Simulation summary

Q: What does PBEsol give for Al1 In1 N2 [R-3m, rhombohedral] ((0001)-plane biaxial strain: -1%)?
A: The lattice constant a is 3.045 Å, the lattice constant c is 15.34 Å, the density is 6.869 g/cm³, the mean distance to the nearest neighbour is 2.127 Å, the shortest distance from Al to its first shell of neighbours is 2.076 Å and the longest distance from Al to its first shell of neighbours is 2.076 Å.

Task: estimate the r2SCAN result for Cu1 Rh1 [P4/mmm, tetragonal] (remark: doubtful: it includes the strain energy of another functional's geometry).
Answer: energy of mixing from Rh and Cu in the Fm-3m structure 146.7 meV/atom

Q: What does MS2 give for Na1 O2 Tl1 [R-3m, rhombohedral] (4.5 GPa)?
A: The hole mass (harmonic mean over directions) is 1.060 m_e.

Q: What does PBE give for B1 sodium iodide (remark: without LO-TO splitting)?
A: The highest zone-center phonon is 103 cm-1.
As measured, NaI (Fm-3m) has a highest zone-centre phonon of 115 cm⁻¹ (film, far-infrared transmission).

Q: What does RPBE give for rock-salt TiN [Fm-3m]?
A: The formation energy is -1.53 eV/atom.
When it is measured, the formation enthalpy is -336 kJ/mol (NaCl type, 298 K).

Q: What does r2SCAN give for WMoCSi [Pmm2]?
A: The lattice constant a is 2.928 Å, the lattice constant b is 3.059 Å, the lattice constant c is 5.748 Å, the density is 10.32 g/cm³ and the mean distance to the nearest neighbour is 2.285 Å.

Q: What does PBEsol give for B2 LuAu [Pm-3m]?
A: The lattice constant a is 3.477 Å, the density is 14.70 g/cm³ and the mean distance to the nearest neighbour is 3.011 Å.
Measurements on LuAu (Pm-3m) find a = 3.495 Å (CsCl type, 298 K).

Task: estimate the PBEsol result for Al1 Li2 Pt1 [F-43m, cubic].
Answer: density of states within about 0.2 eV of the Fermi level 0.338 states/eV per atom, mean Fermi velocity 8.659 10⁵ m/s, shear modulus (Hill average) 41.08 GPa, Young's modulus (Hill average) 107.2 GPa, elastic constant C11 118.5 GPa and elastic constant C12 78.41 GPa

Task: estimate the PBEsol result for orthorhombic tungsten monoboride.
Answer: computed band gap 0.00 eV
Experiment gives it a band gap of 0 eV (a metal, no gap).

Q: What does HSE06@PBE give for SrGaSnH [P3m1] (on the lattice of SrGaGeH)?
A: The computed smallest direct gap is 1.813 eV.

Q: What does PBEsol give for Al2 Cu1 Ti1 [R3m, rhombohedral]?
A: The volume is 14.9 Å³/atom.

Q: What does PET-OMAD-S (machine-learned potential) give for MgCdS2 [R3m]?
A: The volume is 23.6 Å³/atom.